First-principles data

YNiGe (space group #129); TM; density of states within about 0.2 eV of the Fermi level: 0.883 states/eV per atom
Al2Rh (space group C2/m); DFT (PBEsol); volume: 14 Å³ per atom
CdAlF₆ (space group #148); HSE12s; density of states within about 0.2 eV of the Fermi level: 0.815 states/eV per atom
Mg₂La₃Sn (space group #65); DFT (PBEsol); density of states within about 0.2 eV of the Fermi level: 0.942 states/eV per atom; shear modulus (Hill average): 18.82 GPa; Young's modulus (Hill average): 49.12 GPa; Drude plasma energy (mean over directions): 2.913 eV; resistivity times mean free path, ρλ (mean over directions): 17.77 10⁻¹⁶ Ω m²; Poisson's ratio (Hill average): 0.305
MgZr₃ (space group #139), under biaxial strain of -1.5% in the (001) plane; DFT (r2SCAN); volume: 22 Å³ per atom
TaW₂ (space group #67); BLYP (remark: doubtful: it includes the strain energy of another functional's geometry); formation energy: 0.0 eV per atom
MoWN₂ (space group #187), cell parameters taken from ZrWN₂; DFT (PBEsol); density of states within about 0.2 eV of the Fermi level: 0.772 states/eV per atom; mean Fermi velocity: 4.154 10⁵ m/s
Ba₄SrO₅ (space group #87); DFT (r2SCAN); hole mass (harmonic mean over directions): 0.998 m_e
TaNb2Al (space group P4/mmm); DFT (r2SCAN); formation energy: -0.2 eV per atom
In₄Ni₄Bi₃Sb (space group #215); LAK; density of states within about 0.4 eV of the Fermi level: 0.408 states/eV per atom
LiLa₂CuO₂Se₂ (space group #115); DFT (PBEsol); formation energy: -2.3 eV per atom
KAuSe₂ (space group #127), under biaxial strain of -2% in the (100) plane; DFT (PBEsol) (remark: without LO-TO splitting); highest zone-center phonon: 232 cm⁻¹; vs experimental value: unstrained KAuSe2 (P4/mbm): highest zone-centre phonon = 231 cm⁻¹ (far-infrared absorption)
Hg₅S₂Se₂Te (space group #160); DFT (r2SCAN); volume: 29 Å³ per atom
BaCaS₄ (space group #13); r2SCAN+rVV10; formation energy: -1.7 eV per atom
Cu2HgSiSe2Te2 (space group Fmm2); DFT (PBEsol); formation energy: -0.2 eV per atom
Ba₂LaFeO₆ (space group #225); AM05 (remark: not the ground state; doubtful: it includes the strain energy of another functional's geometry); formation energy: -2.6 eV per atom